Simulation summary

formula & space group & system & theory & remark & result & observed \\
\hline
ReMo$_2$WSe$_8$ & Pm & isolated sheet, 1-layer-thick film & rVV10 & - & calculated band gap 0.00 eV & - \\
intermetallic La$_2$Pd$_3$Zn$_6$ & P$\bar{6}$2m & (10$\bar{1}$0)-oriented surface, 19.8 Å film & mTASK & - & density of states within about 0.2 eV of the Fermi level 0.426 states/eV per atom & - \\
Ge$_3$Te$_4$ & C2/m & (001)-oriented surface, 12.4 Å film & GAM & doubtful: it includes the strain energy of another functional's geometry & surface energy -0.03 J/m² & - \\
MgHgZn2Te4 & R3m & neutral Zn vacancy (site 2 of 2), 32-atom cell & HSE06 hybrid DFT & doubtful: the moment doesn't fit the electron count, so bands are partly filled on this k-mesh & calculated widest gap near the Fermi level 1.282 eV; calculated gap between filled and empty levels 0.000 eV; net spin moment of the cell 1 μB; largest spin moment on one atom 0.195 μB & - \\
iron rhodium selenide FeRhSe$_2$ & P$\bar{4}$m2 & $\mathrm{Te_{Se}}$ center, 12.5% Te & rVV10 & doubtful: the cells may be in different spin or electronic states, so their differences needn't come from the stated change & net spin moment of the cell 0.004 μB & - \\
magnesium cadmium telluride MgCd$_2$Te$_3$ & P3m1 & $\mathrm{Sb_{Te}}$ center (site 5 of 6), 1 in 18 & DFT (PBEsol) & - & substitution energy 2.12 eV & - \\
SnNb$_2$O$_6$ (tin niobate) & C2/c & (001)-oriented surface, 11.1 Å film & r2SCAN meta-GGA & - & ionization energy 6.89 eV & - \\
intermetallic WRh$_3$ & P6$_3$/mmc & $\mathrm{Cd_{Rh}}$ center, 1 in 18 & r2SCAN+rVV10 & - & density of states within about 0.4 eV of the Fermi level 0.660 states/eV per atom & - \\
scandium hafnium nitride ScHf$_5$N$_6$ & C2/m & $\mathrm{Sc_{Hf}}^{0}$ center (site 2 of 3), 36-atom cell & r2SCAN meta-GGA & - & density of states within about 0.4 eV of the Fermi level 0.277 states/eV per atom & - \\
delafossite CoPtO$_2$ & - & $\mathrm{Ni_{Co}}$ center, 1 in 7 & r2SCAN+rVV10 & - & substitution energy 0.68 eV & - \\
Zn$_2$MgSe$_2$Te & P3m1 & $\mathrm{V_{Zn}}^{0}$ center (site 2 of 4), 48-atom cell & r2SCAN meta-GGA & - & mean outward shift of the defect site's first shell of neighbours -0.081 Å; largest shift of a host atom 0.281 Å & - \\
calcium ruthenium cobalt arsenide CaRuCoAs$_2$ & I$\bar{4}$m2 & (100)-oriented surface, 4.0 Å film & DFT (PBEsol) & - & surface energy 1.37 J/m² & - \\
Sn6Si3Ge & Imm2 & - & PET-OMAD-S (machine-learned potential) & - & volume 28.5 Å³ per atom & - \\
PdNF & P-1 & Cl substituting for F, 1 in 12 & DFT (PBEsol) & - & substitution energy 1.30 eV & - \\
Hf$_5$S$_6$Se$_2$Te$_2$ & Cm & substitutional vanadium on the Hf site (next to 4 S, 1 Se and 1 Te), 1 in 10 & r2SCAN+D3(BJ) & - & lattice constant a 22.69 Å; lattice constant b 3.646 Å; lattice constant c 9.266 Å; mean distance from the doped site to its 6 nearest neighbours 2.559 Å; change in volume per atom -1.451 % & - \\
Bi2Se2Te & Immm & - & HSE06 hybrid DFT & - & calculated smallest direct gap 0.863 eV & Bi2Se2Te (alloy, R-3m): band gap 0.25 eV (ARPES at 10-80 K) \\
intermetallic Au$_7$In$_3$ & P$\bar{3}$c1 & $\mathrm{Cu_{Au}}$ center (next to 7 Au and 3 In), 1 in 42 & r2SCAN meta-GGA & - & density of states within about 0.4 eV of the Fermi level 0.238 states/eV per atom & - \\
Ag$_2$MgGeTe$_4$ & I$\bar{4}$2m & (100)-oriented surface, 15.8 Å film & r2SCAN meta-GGA & - & surface energy 0.45 J/m² & - \\
zinc hafnium nitride ZnHfN$_2$ & R$\bar{3}$m & (11$\bar{2}$0)-oriented surface, 6.6 Å film & DFT (PBEsol) & - & electron affinity 2.84 eV & - \\
barium rhodium palladium antimonide Ba$_2$Rh$_3$PdSb$_4$ & C222 & $\mathrm{As_{Sb}}$ center (site 2 of 3), 1 in 12 & SG4 & doubtful: it includes the strain energy of another functional's geometry & substitution energy 0.09 eV & - \\
scandium niobium germanide ScNbGe & P4/nmm & (001)-oriented surface, 14.8 Å film & SCAN+rVV10 & - & density of states within about 0.2 eV of the Fermi level 0.863 states/eV per atom & - \\
PuI$_3$ (plutonium triiodide) & Cmcm & 2D sheet, 2 layers & optPBE-vdW & doubtful & density of states within about 0.2 eV of the Fermi level 1.706 states/eV per atom; spin polarisation near the Fermi level 100 % & - \\
MnP-type tungsten phosphide & Pnma & (110)-oriented surface, 5.6 Å film & r2SCAN meta-GGA & - & density of states within about 0.2 eV of the Fermi level 0.508 states/eV per atom & - \\
CsTiO6I & P312 & (11-20) surface, 10.4 Å film & r2SCAN+D3(BJ) & - & surface energy 0.69 J/m² & - \\
magnesium cadmium zinc sulfide Mg$_3$Cd$_2$Zn$_3$S$_8$ & Pm & $\mathrm{In_{Mg}}$ center (site 3 of 3), 1 in 6 & r2SCAN meta-GGA & doubtful: the moment doesn't fit the electron count, so bands are partly filled on this k-mesh & net spin moment of the cell 0.705 μB; largest spin moment on one atom 0.167 μB & - \\
Cd3Zn2Se2Te3 & R3m & - & MACE-MPA-0 (machine-learned potential) & without LO-TO splitting & highest zone-center phonon 198 cm⁻¹ & - \\
intermetallic Ba$_2$PtNi & R3m & (11$\bar{2}$0)-oriented surface, 4.3 Å film & DFT-LDA & - & density of states within about 0.2 eV of the Fermi level 1.067 states/eV per atom & - \\
ZrHfGe$_2$As$_2$ & P4mm & $\mathrm{Hf_{Zr}}^{0}$ center, 24-atom cell & r2SCAN meta-GGA & - & mean outward shift of the defect site's first shell of neighbours -0.011 Å; largest shift of a host atom 0.021 Å & - \\
strontium zinc fluoride SrZn$_2$F$_6$ & P$\bar{3}$1m & - & r2SCAN+D3(BJ)-ATM & - & volume 14.0 Å³ per atom & - \\
SbBO$_3$ & - & $\mathrm{Ti_{Sb}}$ center in a sheet, 1 in 6 & HSE06 hybrid DFT & - & substitution energy -3.57 eV & - \\
Ni$_3$CoGeSi$_3$ & Pmm2 & $\mathrm{Au_{Ni}}$ center (10-fold site), 1 in 12 & DFT (PBEsol) & - & substitution energy 1.66 eV & - \\
intermetallic NiCo$_3$Al$_4$ & Cmmm & - & PBEsol+DMFT & - & largest lasting moment of a d shell in the paramagnet 0.227 μB; largest instantaneous moment of a d shell 1.327 μB; mass enhancement of the quasiparticles 1.407 & - \\